Computed values

## SnTe4Zr [#36]
DFT-HSE06 results
computed VBM–CBM gap: 0.62 eV

## Cs3Mn3O16V4 [#2]
r2SCAN+U results
computed VBM–CBM gap: 1.06 eV

## Te3Se [C2/m]
DFT-HSE06 results
computed VBM–CBM gap: 0.00 eV

## B2Li2Se5 [#15]
DFT-HSE06 results
computed VBM–CBM gap: 2.49 eV

## C2O6SrZn [#148]
DFT-HSE06 results
computed VBM–CBM gap: 6.09 eV

## Mg2O3V [#71]
r2SCAN+U+rVV10 results
computed VBM–CBM gap: 2.57 eV

## LuCrO3 (lutetium chromite) [#62]
DFT-r2SCAN results
computed VBM–CBM gap: 2.57 eV

## ordered MoTe0.5Se1.5 [#156]
DFT-HSE06 results
computed VBM–CBM gap: 1.09 eV
measured: MoTe0.5Se1.5 (alloy, P63/mmc): optical gap 1.42 eV (1 layer, photoluminescence peak)